With PET-MAD-S 1.6 (machine-learned potential), we obtain for rhombohedral Ga4NP3 (R3m, no. 160) an arithmetic mean of the Voigt and Reuss shear moduli of 54.80 GPa, a modulus of elasticity (Hill average) of 137.8 GPa, a second-order elastic constant C11 of 168.1 GPa, a second-order elastic constant C12 of 62.17 GPa, a second-order elastic constant C13 of 45.22 GPa and a second-order elastic constant C33 of 209.3 GPa.
Measurements on ZrN (Fm-3m) find a shear modulus of 159 GPa (NaCl type), a Young's modulus of 510 GPa (fcc), a C11 of 471 GPa (295 K, neutron scattering), a C12 of 88 GPa (295 K, neutron scattering), a C44 of 138 GPa (rock salt) and a Poisson's ratio of 0.26. Calculations on rock salt ZrN with MACE-MPA-0 (machine-learned potential) yield an arithmetic mean of the Voigt and Reuss shear moduli of 127.1 GPa, a modulus of elasticity (Hill average) of 326.0 GPa, a second-order elastic constant C11 of 482.8 GPa, a second-order elastic constant C12 of 133.6 GPa, a second-order elastic constant C44 of 102.6 GPa and a Poisson's ratio (Voigt–Reuss–Hill average) of 0.283.
Calculations on rhombohedral ordered Mg0.5Zn0.5HfO3 (R3, no. 146) with SevenNet-0 (machine-learned potential) yield an arithmetic mean of the Voigt and Reuss shear moduli of 55.49 GPa, a modulus of elasticity (Hill average) of 148.4 GPa, a second-order elastic constant C11 of 265.2 GPa, a second-order elastic constant C12 of 135.2 GPa, a second-order elastic constant C13 of 94.26 GPa and a second-order elastic constant C33 of 208.9 GPa.
Calculations on monoclinic ordered W0.125Mo0.875N (Cm, no. 8) with SevenNet-0 (machine-learned potential) yield an arithmetic mean of the Voigt and Reuss shear moduli of 138.2 GPa, a modulus of elasticity (Hill average) of 366.3 GPa, a Poisson's ratio (Voigt–Reuss–Hill average) of 0.325, a polycrystalline longitudinal elastic wave velocity v_l of 7.390 km s⁻¹, a transverse wave speed c_T in a polycrystalline solid of 3.763 km s⁻¹ and a Debye temperature from elastic constants of 577.2 K.
Experiment gives Si (Fd-3m) a shear modulus of 68.9 GPa, a Poisson's ratio of 0.22 (298 K) and a longitudinal speed of sound of 9.1 km/s. Experiment gives Si (cubic, Fd-3m) a Knoop hardness of 1150 kgf/mm² (298 K). Experiment gives Si (phase not stated) a Young's modulus of 160 GPa (membrane material). With CHGNet 0.3.0 (machine-learned potential), we obtain for hexagonal diamond Si (P63/mmc, no. 194) an arithmetic mean of the Voigt and Reuss shear moduli of 46.93 GPa, a modulus of elasticity (Hill average) of 118.9 GPa, a ΔE vs. the cubic diamond phase of -0.460 meV per atom, a Poisson's ratio (Voigt–Reuss–Hill average) of 0.267, an empirically predicted hardness H_V of 7.087 GPa and a polycrystalline longitudinal elastic wave velocity v_l of 8.017 km s⁻¹.
Calculations on InGaAlAs3 (Imm2) with PET-OMAD-S (machine-learned potential) yield an arithmetic mean of the Voigt and Reuss shear moduli of 30.24 GPa and a modulus of elasticity (Hill average) of 77.88 GPa.
Calculations on tetragonal Mn2CoCuSb2 (P-4m2, no. 115) with MACE-MPA-0 (machine-learned potential) yield an arithmetic mean of the Voigt and Reuss shear moduli of 43.84 GPa, a modulus of elasticity (Hill average) of 112.4 GPa, a second-order elastic constant C11 of 157.2 GPa, a second-order elastic constant C12 of 53.15 GPa, a second-order elastic constant C13 of 59.18 GPa and a second-order elastic constant C33 of 120.2 GPa.
Experiment gives unstrained TlBr (CsCl type, Pm-3m) a shear modulus of 8.96 GPa (single crystal, 298 K, Hill average of single-crystal constants, ultrasonic pulse). Experiment gives unstrained TlBr (Pm-3m) a Young's modulus of 24 GPa. With GGA-PBE, we obtain for rock-salt TlBr (Fm-3m) (on the lattice of TlCl) an arithmetic mean of the Voigt and Reuss shear moduli of 7.47 GPa, a modulus of elasticity (Hill average) of 20.56 GPa, a second-order elastic constant C11 of 63.35 GPa, a second-order elastic constant C12 of 10.03 GPa and a second-order elastic constant C44 of 1.95 GPa.
Calculations on orthorhombic LaNiCdSi (Cmmm, no. 65) with SevenNet-0 (machine-learned potential) yield an arithmetic mean of the Voigt and Reuss shear moduli of 24.03 GPa and a modulus of elasticity (Hill average) of 65.33 GPa.
With PET-OMAD-S (machine-learned potential), we obtain for trigonal PtCuAl3 (P3m1, no. 156) an arithmetic mean of the Voigt and Reuss shear moduli of 62.36 GPa, a modulus of elasticity (Hill average) of 159.4 GPa, a second-order elastic constant C11 of 195.2 GPa, a second-order elastic constant C12 of 85.08 GPa, a second-order elastic constant C13 of 63.01 GPa and a second-order elastic constant C33 of 271.1 GPa.
With PET-MAD-S 1.6 (machine-learned potential), we obtain for Sn3Pb3Si2 (P3m1) an arithmetic mean of the Voigt and Reuss shear moduli of 19.97 GPa, a modulus of elasticity (Hill average) of 51.91 GPa, a second-order elastic constant C11 of 69.87 GPa, a second-order elastic constant C12 of 30.20 GPa, a second-order elastic constant C13 of 26.52 GPa and a second-order elastic constant C33 of 82.44 GPa.
With PET-MAD-S 1.6 (machine-learned potential), we obtain for orthorhombic ordered AgGa0.5Al0.5S2 (Aem2, no. 39) an arithmetic mean of the Voigt and Reuss shear moduli of 11.05 GPa, a modulus of elasticity (Hill average) of 31.21 GPa, a maximum phonon frequency at Γ (simulation cell) of 468.8 1/cm and a relative energy vs. I-4 ordering of 67.60 meV per atom.
Calculations on hexagonal Cr3Co3Ge2 (P-6m2, no. 187) with MACE-MPA-0 (machine-learned potential) yield an arithmetic mean of the Voigt and Reuss shear moduli of 60.23 GPa, a modulus of elasticity (Hill average) of 161.7 GPa, a second-order elastic constant C11 of 258.6 GPa, a second-order elastic constant C12 of 148.1 GPa, a second-order elastic constant C13 of 97.42 GPa and a second-order elastic constant C33 of 337.9 GPa.
With MACE-MPA-0+D3(BJ) (machine-learned potential), we obtain for cubic BaSe (Fm-3m, no. 225) (constrained to the BaS lattice) an arithmetic mean of the Voigt and Reuss shear moduli of 28.83 GPa, a modulus of elasticity (Hill average) of 74.50 GPa, a second-order elastic constant C11 of 141.8 GPa, a second-order elastic constant C12 of 18.77 GPa, a second-order elastic constant C44 of 16.41 GPa and a Poisson's ratio (Voigt–Reuss–Hill average) of 0.292.
Calculations on rhombohedral Sn2Si3CGe4 (R3m, no. 160) with PET-MAD-S 1.6 (machine-learned potential) yield an arithmetic mean of the Voigt and Reuss shear moduli of 31.28 GPa, a modulus of elasticity (Hill average) of 81.81 GPa, a second-order elastic constant C11 of 102.5 GPa, a second-order elastic constant C12 of 56.38 GPa, a second-order elastic constant C13 of 40.51 GPa and a second-order elastic constant C33 of 164.4 GPa.
Calculations on cubic PbSrRu2O6 (Fm-3m, no. 225) with MACE-MPA-0 (machine-learned potential) yield an arithmetic mean of the Voigt and Reuss shear moduli of 49.56 GPa, a modulus of elasticity (Hill average) of 135.1 GPa, a second-order elastic constant C11 of 217.0 GPa, a second-order elastic constant C12 of 138.6 GPa, a second-order elastic constant C44 of 57.97 GPa and a Poisson's ratio (Voigt–Reuss–Hill average) of 0.363.
Experiment gives ZrSiO4 (phase not stated) a Poisson's ratio of 0.25 (298 K). Experiment gives ZrSiO4 (zircon, I41/amd) a shear modulus of 109 GPa (single crystal, 298 K, isotropic average, nonmetamict), a Young's modulus of 195 GPa (ceramic, 298 K, monolithic, average of four samples, flexure load-deflection), a transverse speed of sound of 4.828 km/s (single crystal, 298 K, Hill average from single-crystal elastic constants, ultrasonic pulse) and a Debye temperature of 725 K (derived from elastic constants). Experiment gives ZrSiO4 (zircon, metamict) a longitudinal speed of sound of 8.308 km/s (single crystal, 298 K, metamict (radiation-damaged), Hill average from single-crystal elastic constants, ultrasonic pulse). Calculations on orthorhombic ZrSiO4 (Cmmm, no. 65) with PET-OMAD-S (machine-learned potential) yield an arithmetic mean of the Voigt and Reuss shear moduli of 125.0 GPa, a modulus of elasticity (Hill average) of 320.3 GPa, a Poisson's ratio (Voigt–Reuss–Hill average) of 0.281, a polycrystalline longitudinal elastic wave velocity v_l of 9.113 km s⁻¹, a transverse wave speed c_T in a polycrystalline solid of 5.031 km s⁻¹ and a Debye temperature from elastic constants of 767.9 K.
Calculations on cubic MgAu4Sn (F-43m, no. 216) with MACE-MPA-0 (machine-learned potential) yield an arithmetic mean of the Voigt and Reuss shear moduli of 8.36 GPa, a modulus of elasticity (Hill average) of 24.27 GPa, a second-order elastic constant C11 of 88.81 GPa, a second-order elastic constant C12 of 82.11 GPa and a second-order elastic constant C44 of 15.14 GPa.
Calculations on orthorhombic TiSnS4 (Imma, no. 74) with MACE-MPA-0 (machine-learned potential) yield an arithmetic mean of the Voigt and Reuss shear moduli of 23.88 GPa and a modulus of elasticity (Hill average) of 61.07 GPa.
Calculations on TaNbP2 (P-6m2) with PET-OMat-S (machine-learned potential) yield an arithmetic mean of the Voigt and Reuss shear moduli of 120.3 GPa, a modulus of elasticity (Hill average) of 298.2 GPa, a second-order elastic constant C11 of 276.4 GPa, a second-order elastic constant C12 of 121.7 GPa, a second-order elastic constant C13 of 130.3 GPa and a second-order elastic constant C33 of 438.9 GPa.
Calculations on hexagonal ordered Hg0.5Mg0.5Se (P63mc, no. 186) with GGA-PBEsol yield an arithmetic mean of the Voigt and Reuss shear moduli of 14.05 GPa, a modulus of elasticity (Hill average) of 38.46 GPa, a second-order elastic constant C11 of 70.75 GPa, a second-order elastic constant C12 of 43.43 GPa and a second-order elastic constant C13 of 33.92 GPa.
As measured, Nb0.5Mo0.5 (alloy, bcc, Im-3m) has a Debye temperature of 380 K (calorimetric). Calculations on NbMo (Cmm2) with PET-OMat-S (machine-learned potential) yield an arithmetic mean of the Voigt and Reuss shear moduli of 56.72 GPa, a modulus of elasticity (Hill average) of 156.0 GPa, a Poisson's ratio (Voigt–Reuss–Hill average) of 0.375, a polycrystalline longitudinal elastic wave velocity v_l of 5.537 km s⁻¹, a transverse wave speed c_T in a polycrystalline solid of 2.477 km s⁻¹ and a Debye temperature from elastic constants of 323.8 K.
Calculations on tetragonal HfCo4Al8 (I4/mmm, no. 139) with MACE-MPA-0 (machine-learned potential) yield an arithmetic mean of the Voigt and Reuss shear moduli of 83.91 GPa, a modulus of elasticity (Hill average) of 209.7 GPa, a second-order elastic constant C11 of 298.3 GPa, a second-order elastic constant C12 of 68.27 GPa, a second-order elastic constant C13 of 57.07 GPa and a second-order elastic constant C33 of 295.0 GPa.
Calculations on CsCl-type RhIn (Pm-3m, no. 221) with SevenNet-0 (machine-learned potential) yield an arithmetic mean of the Voigt and Reuss shear moduli of 38.31 GPa, a modulus of elasticity (Hill average) of 106.3 GPa, a second-order elastic constant C11 of 185.6 GPa, a second-order elastic constant C12 of 143.8 GPa, a second-order elastic constant C44 of 57.39 GPa and a Poisson's ratio (Voigt–Reuss–Hill average) of 0.388.